Calculated properties

| Compound | Symmetry | System | Method | Remark | Result | observed |
|---|---|---|---|---|---|---|
| Zn2SnO4 | Pbam | - | PET-OMAD-S (machine-learned potential) | - | volume 11.6 Å³ per atom | - |
| monoclinic chromous fluoride (CrF2) | P21/c, #14 | - | GGA-PBEsol | doubtful | hole mass (harmonic mean over directions) 6.229 m_e | - |
| Li2O | Fm-3m | +2.4% biaxial strain in the (110) plane | GGA-PBEsol | - | volume 8.3 Å³ per atom | unstrained Li2O (Fm-3m): volume = 8.22 Å³/atom (diffraction) |
| trigonal hafnium tin sulfide HfSnS4 | P3m1, #156 | - | r²SCAN+D3(BJ) | - | volume 22.7 Å³ per atom | - |
| HgSbSeS2 | - | free-standing 2D crystal, under an in-plane biaxial strain of +3.2% | GGA-PBEsol | - | energy relative to the unstrained cell 6.979 meV/atom; mean in-plane stress, positive in tension 0.838 N/m | - |
| trigonal cadmium zinc selenide CdZnSe2 | P3m1, #156 | - | GGA-PBEsol | - | volume 25.2 Å³ per atom | - |
| monoclinic SnSSe | P21/m, #11 | - | HSE06@PBE | - | theoretical smallest direct gap 1.413 eV | - |
| tetragonal lanthanum ruthenium cadmium boride LaRu2Cd2B | P4/mmm, #123 | +4.5% equibiaxial strain in (001) | optB88-vdW | - | density of states within about 0.2 eV of the Fermi level 0.560 states/eV per atom; energy relative to the unstrained cell 46.40 meV/atom; mean in-plane stress, positive in tension 8.356 GPa | - |
| 2H-SiGe | - | [1-100] axis strained uniaxially by +1% | PET-MAD-S 1.6 (machine-learned potential) | without LO-TO splitting | highest zone-center phonon 412 cm⁻¹ | Si0.5Ge0.5 (diamond-type random alloy, Fd-3m): highest zone-centre phonon = 490 cm⁻¹ (film, 300 K, Raman scattering) |
| ZrTiSi2 | Pmmn | - | PET-OMat-S (machine-learned potential) | without LO-TO splitting | highest zone-center phonon 389 cm⁻¹ | - |
| trigonal Pt5S7Se3 | P3m1, #156 | P3m1-ordered, unlike-pair fraction 30% | MACE-MPA-0 (machine-learned potential) | doubtful: it includes the strain energy of another functional's geometry | energy relative to the P3m1 order with 20% unlike pairs -6.319 meV/atom | - |
| wurtzite indium mononitride | - | - | PET-OMat-S (machine-learned potential) | without LO-TO splitting | highest zone-center phonon 537 cm⁻¹ | InN (F-43m): highest zone-centre phonon = 457 cm⁻¹ (film, Raman scattering) |